DFT results

rhombohedral DySbTe2Se (space group R3m) by r2SCAN+rVV10 => shear modulus μ 20 GPa, elastic modulus (E) 50 GPa
trigonal ZrBaTeO6 (space group P-31c) by DD-RSH-CAM with spin-orbit coupling => calculated DD-RSH-CAM Eg(min. direct) − Eg(fundamental) 0.00 eV
tetragonal SnLaO (space group P4/nmm) by GGA-PBEsol => E_f -2.23 eV/atom
α-sodium tetrahydroaluminate by r²SCAN => self-trapped hole level depth 4.24 eV, self-trapping energy EST of a hole 1.284 eV
monoclinic Al15GaC8S8 (space group C2) by r2SCANh => magnetization M 0.00 μ_B/atom
monoclinic Ni7Si3 (space group C2/m), O_i defect by r²SCAN => single-atom oxygen binding energy in the host 0.03 eV, partial atomic volume of a single added O atom 9.5 Å³, Δμ_tot of the cell upon incorporation of a single O atom 0.00 μB
monoclinic In16TaTi47 (space group Cm) by r²SCAN (remark: the magnetic order is undecided) => magnetization M 0.00 μ_B/atom
trigonal Mg4Sb2O9 (space group P-3c1) by r2SCAN for the defects, against the other code's G0W0 band edges => p-type Fermi-level pinning energy relative to the G₀W₀ valence band maximum 2.45 eV, n-type pinning energy below the G0W0 conduction band minimum 0.43 eV
AgZnInTe3 (space group I-42d), (107) surface by r2SCAN+rVV10 (remark: perhaps lowered by a distortion) => surface energy γ 0.46 J/m2
orthorhombic GaNaSe2 (space group Pna2_1) by HSE => calculated Eg (direct) 2.92 eV, calculated E_gap with SO coupling 2.80 eV
orthorhombic NbTe3(010) surface (space group Cmcm) by r2SCAN+D4 => workfunction 4.97 eV
hexagonal Co3Ta4 (space group P6/mmm) by r2SCAN+rVV10 => volume per atom 14.4 Å³ per atom
cubic In5Se8 (space group F-43m) by r2SCAN+rVV10 => volumetric mass density 5.77 g/cm³, energy above the convex hull of competing phases 62 meV/atom, E_coh per atom 3.27 eV/atom, DOS at the Fermi level 0.80 per eV per atom
M'-lutetium orthotantalate (space group P2/c) by r2SCAN+U => bulk modulus 135 GPa
Ti5Te4 (space group I4/m), (110) surface by r2SCAN+rVV10 => workfunction 3.96 eV
orthorhombic tetraindium tritelluride (space group Pnnm) by r²SCAN => E_f -0.40 eV/atom [experiment: formation enthalpy -235.5 kJ/mol (powder, 298.15 K, bomb calorimetry of the reaction with Te to InTe)]
cubic AlTc2Pa (space group Fm-3m) by r²SCAN => magnetization M 0.00 μ_B/atom
orthorhombic Mn3SiO4F2 (space group Pnma) by r2SCAN+U => shear modulus μ 42 GPa, elastic modulus (E) 114 GPa
trigonal Al2Cd (space group P-3m1) by r²SCAN => shear modulus μ 19 GPa, elastic modulus (E) 52 GPa
Pt3GeBi5 (space group P31m) by optB86b-vdW => E_f -0.22 eV/atom
Fe8Al3 (space group C2/m) by r²SCAN => shear modulus μ 63 GPa, elastic modulus (E) 165 GPa
double perovskite RuGdSr2O6 by r²SCAN => volume per atom 13.9 Å³ per atom
monoclinic GaCo15B16 (space group Cm) by r²SCAN => volume per atom 7.7 Å³ per atom
trigonal AgLiSiF6 (space group P-31c) by G₀W₀@r2SCAN (with r2SCAN's spin-orbit coupling added) => calculated Eg^dir (G0W0+SOC) 7.62 eV, lowest direct bandgap relative to the fundamental bandgap (one-shot GW with spin-orbit interaction) 0.02 eV
tetragonal Ni7Fe5 (space group P4/mmm) by r2SCAN+rVV10 => volume per atom 10.9 Å³ per atom
Zn3MoN4 (space group Pmn21) by HSE => calculated Eg (direct) 3.68 eV, volumetric mass density 5.93 g/cm³, energy above the convex hull of competing phases -69 meV/atom
orthorhombic IrCaB(100) surface (space group Cmce), slab: large by RPBE => C adsorption energy (RPBE) 2.64 eV, O adsorption energy (RPBE) -0.70 eV, ΔE_C* − ΔE_O* (RPBE) 3.335 eV
FeCo4Ga (space group C2/m), (310) surface by RPBE => O adsorption energy (RPBE) -0.03 eV, C adsorption energy (RPBE) 1.47 eV, ΔE_C* − ΔE_O* (RPBE) 1.508 eV
orthorhombic Zr5Ge4(010) surface (space group Pnma) by r²SCAN => workfunction 4.82 eV
Dy2InTe (space group Cmcm), neutral In vacancy, In-rich by r2SCAN+rVV10 => formation energy E_f 2.71 eV
Ba2CdTe3 (space group Pnma), start: r²SCAN by GW (G₀W₀@r2SCAN) => calculated energy band gap 2.69 eV
orthorhombic IrOs2(021) surface (space group Cmcm) by r²SCAN => surface energy γ 3.47 J/m2